DFT results

LaRh5Si2 (Immm, no. 71) by DFT (r2SCAN) -> volume 16.1 Å³/atom
Ba2BrSb (R-3m, no. 166) by r2SCAN+rVV10 -> volume 41.5 Å³/atom
K2PtCl6-type Cl6Rb2Zr by r2SCAN+rVV10 -> volume 28.2 Å³/atom; vs experimental value: volume 29.29 Å³/atom (diffraction)
vacancy-ordered double perovskite Br6Cs2Zr by r2SCAN+rVV10 -> volume 34.9 Å³/atom
BiCa2I (R-3m, no. 166) by r2SCAN+rVV10 -> volume 35.1 Å³/atom
BiNaSe2 (R-3m, no. 166) by r2SCAN+rVV10 -> volume 26.4 Å³/atom
Ba2BiI (R-3m, no. 166) by r2SCAN+rVV10 -> volume 46.1 Å³/atom